Simulation summary

Crystal, Space group, Case, Functional, Result, measured
InBi2SbTe6, -, atomically thin sheet, r2SCAN meta-GGA, lattice constant a 4.344 Å; lattice constant b 7.548 Å; height between the outermost atoms 7.426 Å, -
Ti2LaKO6, "Amm2, No. 38", -, DFT (PBEsol), lattice constant a 7.797 Å; lattice constant b 5.494 Å; lattice constant c 5.496 Å, -
ordered Sn0.0625Ge0.0625Si0.875, "P-42m, No. 111", "Ga substitutional on Si (GaSi) (site 5 of 5), 1 in 28", DFT (PBEsol), lattice constant a 5.517 Å; lattice constant c 11.11 Å; change in volume per atom 0.521 %, -
rock-salt MgS, Fm-3m, "Se substituting for S, 1 in 16", r2SCAN meta-GGA, lattice constant a 5.221 Å; mean distance from the doped site to its 6 nearest neighbours 2.662 Å; change in volume per atom 1.012 %, -
ferroelectric lithium tantalate, "R3c, No. 161", -, DFT (PBEsol), lattice constant a 5.144 Å; lattice constant c 13.78 Å; density 7.442 g/cm³; mean distance to the nearest neighbour 1.945 Å; mean distance from Ta to its 6 nearest neighbours 1.990 Å, "a = 5.154, c = 13.776 Å (ferroelectric rhombohedral R3c, 300 K, hexagonal setting, neutron powder diffraction), density 7.45 g/cm³ (3m, single crystal)"
Al2TeSe, -, "Bi substituting for Se in a sheet, 1 in 12", DFT (PBE), lattice constant a 3.980 Å; height between the outermost atoms 5.222 Å; mean distance from the doped site to its 3 nearest neighbours 2.748 Å; change in area per atom 1.580 %, -
Mg2SO, "P4/mmm, No. 123", "Cl substitutional on S (ClS), under +0.5% of biaxial strain in the (001) plane, 1 in 8", DFT (PBEsol), lattice constant a 3.418 Å; lattice constant c 4.810 Å; mean distance from the doped site to its 6 nearest neighbours 2.455 Å; change in volume per atom 1.397 %, -
Sc2AlN3, "I4/mmm, No. 139", "Se substitutional on N (SeN) (next to 1 Al and 5 Sc), 6.67% Se", DFT (PBE), lattice constant a 3.263 Å; lattice constant c 13.05 Å; mean distance from the doped site to its 6 nearest neighbours 2.504 Å; change in volume per atom 8.467 %, -
ordered In0.25Ga0.75S, "P3m1, No. 156", "P substitutional on S (PS) (site 2 of 4), 1 in 16", r2SCAN+D3(BJ), lattice constant a 3.666 Å; lattice constant c 15.43 Å; mean distance from the doped site to its 3 nearest neighbours 2.306 Å; change in volume per atom -0.418 %, -
TaNbAsP, Cm, under -0.75% of biaxial strain in the (010) plane (on the ordered crystal's own axes), DFT (PBE), lattice constant a 11.99 Å; lattice constant b 3.449 Å; lattice constant c 6.714 Å, -
LaCsSi4, "C2221, No. 20", -, DFT (PBEsol), lattice constant a 9.245 Å; lattice constant b 9.623 Å; lattice constant c 6.431 Å, -
Ge5Si3, P1, -, DFT (PBE), lattice constant a 3.992 Å; lattice constant b 6.897 Å; lattice constant c 13.67 Å, -
GeBi2Sb2Te7, "P3m1, No. 156", -, rev-vdW-DF2, lattice constant a 4.346 Å; lattice constant c 23.83 Å, -
GeSi2C2Sn, "Cm, No. 8", -, DFT (PBEsol), lattice constant a 11.40 Å; lattice constant b 3.435 Å; lattice constant c 5.063 Å; density 4.997 g/cm³; mean distance to the nearest neighbour 2.018 Å; β of the conventional cell 114.5 °, -
HfTi2CN2, "Imm2, No. 44", "Sn substitutional on Ti (SnTi) (site 1 of 2), 1 in 10", DFT (PBEsol), lattice constant a 3.104 Å; lattice constant b 4.363 Å; lattice constant c 9.320 Å; mean distance from the doped site to its 6 nearest neighbours 2.221 Å; change in volume per atom 2.172 %, -
Al2Ga2InAs5, "Cm, No. 8", "Sn substitutional on Al (SnAl) (site 1 of 2), 1 in 6", DFT (PBEsol), lattice constant a 7.133 Å; lattice constant b 4.109 Å; lattice constant c 16.86 Å; mean distance from the doped site to its 4 nearest neighbours 2.664 Å; change in volume per atom 2.101 %, -
Al5Mo, "P-1, No. 2", "Zn substitutional on Al (ZnAl) (next to 9 Al and 3 Mo), 1 in 30", r2SCAN meta-GGA, lattice constant a 4.909 Å; lattice constant b 4.910 Å; lattice constant c 9.150 Å; mean distance from the doped site to its 12 nearest neighbours 2.777 Å; change in volume per atom -0.086 %, -
vacancy-ordered double perovskite cesium hexachlorostannate, -, -, r2SCAN meta-GGA, lattice constant a 10.46 Å; density 3.470 g/cm³; mean distance to the nearest neighbour 2.731 Å; shortest distance between two atoms 2.454 Å, "a = 10.355 Å (powder, diffraction)"
FeMnBi2O6, "R3, No. 146", -, DFT (PBEsol), lattice constant a 5.492 Å; lattice constant c 13.41 Å; density 8.882 g/cm³; mean distance to the nearest neighbour 2.021 Å; mean distance from Bi to its 6 nearest neighbours 2.402 Å, -
anti-CdCl2-type cesium oxide, -, "N substitutional on O (NO), 25% N", DFT (PBEsol), lattice constant a 4.184 Å; mean distance from the doped site to its 6 nearest neighbours 2.910 Å, -
ordered Mg0.25Zn0.75Te, "I-42m, No. 121", -, DFT (PBEsol), lattice constant a 6.166 Å; lattice constant c 12.31 Å, -
AlInO3, "R32, No. 155", "N substitutional on O (NO) (4-fold site), 16.7% N", DFT (PBE), lattice constant a 5.311 Å; lattice constant c 13.73 Å; mean distance from the doped site to its 4 nearest neighbours 2.085 Å; change in volume per atom 1.839 %, -
Pt3Co2Ir, "P-3m1, No. 164", "Pd substitutional on Pt (PdPt) (next to 3 Co, 3 Ir and 6 Pt), 16.7% Pd", DFT (PBEsol), lattice constant a 2.689 Å; lattice constant c 12.96 Å; mean distance from the doped site to its 12 nearest neighbours 2.676 Å; change in volume per atom -0.365 %, -
TiZrHfN3, "C2, No. 5", -, r2SCAN meta-GGA, lattice constant a 5.466 Å; lattice constant b 9.476 Å; lattice constant c 3.159 Å, -